BSi₂As (I-42d, #122)
functional: TASK
directionally averaged hole effective mass (harmonic mean): 0.244 m₀

MgLaPd₂Al(100) surface (P4/nmm, #129), 6.4 Å film
functional: HISS
near-Fermi-level density of states (DOS, window half-width ≈ 0.2 eV): 0.506 states/eV per atom

LaCuHf₂N₄ (Cmcm, #63), Sr-for-La substitution (Sr_La), 1 in 6
functional: r2SCAN+D3(BJ)-ATM
ΔE_sub: 1.79 eV

RbInP (C2/m, #12)
functional: GGA-PBEsol
bulk modulus: 29 GPa

RuAl2 (Fddd), Na substituting for Al, 1 in 32
functional: HSE
remark: doubtful: it includes the strain energy of another functional's geometry
ΔE_sub: 4.42 eV

CaZn (R-3m), (11-20) surface, 10.9 Å film
functional: DFT-LDA
near-Fermi-level density of states (DOS, window half-width ≈ 0.2 eV): 0.965 states/eV per atom

CdI2-type HfSe₂
functional: PBE0@PBE
calculated smallest direct gap: 3.073 eV
measured: smallest direct gap = 2.02 eV (1T, reflectivity)

TaAgPdCu (P4/nmm, #129)
functional: r²SCAN
remark: doubtful
mixing enthalpy with respect to P4/mmm TaAg₂Cu and P4/mmm TaPd₂Cu: 1.164 meV per atom